First-principles data

Calculations on B11 AgZr (P4/nmm, #129) with r2SCAN yield a cell volume per atom of 20.0 A^3/atom. When AgZr (P4/nmm) is measured, the volume is 19.85 Å³/atom (diffraction).
Calculations on rhombohedral Sb (R-3m) (-0.5% uniaxial strain along [11-20]) with PBE yield a strain energy of 0.164 meV per atom and a uniaxial stress σ (positive in tension) of -0.307 GPa.